Computed values

## zincospiroffite (O8Te3Zn2)
DFT-HSE06 results
static dielectric constant: 15.7
measured: static permittivity = 16.2 (ceramic, at 4.9 GHz)

## fluorite cadmium(II) fluoride (space group Fm-3m, #225)
DFT-r2SCAN results
static dielectric constant: 7.9
measured: static permittivity = 8 (cubic fluorite, radio-frequency impedance)

## ZnTa2O6 (space group P42/mnm)
DFT-r2SCAN results
static dielectric constant: 39.3
measured: ZnTa2O6 (Pbcn): static permittivity = 38 (ceramic, microwave frequency)

## wurtzite gallium(III) nitride (space group P63mc, #186)
DFT-r2SCAN results
static dielectric constant: 9.8
measured: static permittivity = 9 (hexagonal, 298 K)